First-principles data

According to PBE, FeNiB2 [Amm2] (-1.5% uniaxial strain along [100]) has a volume of 8.0 Å^3/atom.
At the optB88-vdW level, TiMoTe4 [P-6m2, hexagonal] (at 6 gigapascals) shows a volume of 24.8 Å^3/atom.
At the PET-OMAD-S+D3(BJ) (machine-learned potential) level, Al2PAs [R3m, rhombohedral] shows a volume of 21.1 Å^3/atom.
At the CHGNet 0.3.0 (machine-learned potential) level, Cd2AsCl [P3m1] (-3.6% biaxial strain in the (0001) plane) shows a volume of 31.2 Å^3/atom.
According to AM05, SnSi2GeO8 [P1, triclinic] has a volume of 16.4 Å^3/atom.
At the PBE level, GeBiSbTe4 [C2/m, monoclinic] ((001)-plane biaxial strain: -2%) shows a volume of 30.8 Å^3/atom.
At the revPBE level, RuPd2Ni3Si3 [Amm2, orthorhombic] ((001)-plane biaxial strain: +1.5%) shows a volume of 13.0 Å^3/atom.
At the PBE level, KIn2CSb [P4mm, tetragonal] ((001)-plane biaxial strain: +1.5%) shows a volume of 29.6 Å^3/atom.
According to r²SCAN+rVV10, cubic lanthanum aluminum oxide has a volume of 10.8 Å^3/atom. Experimentally, LaAlO3 (Pm-3m) has a volume of 11.08 Å³/atom (diffraction).
According to PET-OMat-S (machine-learned potential), Ba2TaSnO6 [P4/mmm, tetragonal] ((100)-plane biaxial strain: +1.2%) has a volume of 15.3 Å^3/atom.
According to GFN1-xTB (tight binding), In4PAs3 [Pc, monoclinic] has a volume of 27.7 Å^3/atom.
According to MACE-MPA-0 (machine-learned potential), Pb2FeN2 [I4/mmm, tetragonal] (remark: not the ground state) has a volume of 17.4 Å^3/atom.
At the r2SCAN level, TiTaWN3 [Pm] (at 4.5 GPa) shows a volume of 10.1 Å^3/atom.
According to PBEsol, RuNi2Cu2 [C2/m] (-1.5% biaxial strain in the (100) plane) has a volume of 11.3 Å^3/atom.
At the SevenNet-l3i5 (machine-learned potential) level, Au2PdInSn4 [P2/m, monoclinic] shows a volume of 24.5 Å^3/atom.
According to LDA, SiGe [P-3m1, trigonal] (-4.5% [0001] uniaxial strain) has a volume of 19.9 Å^3/atom.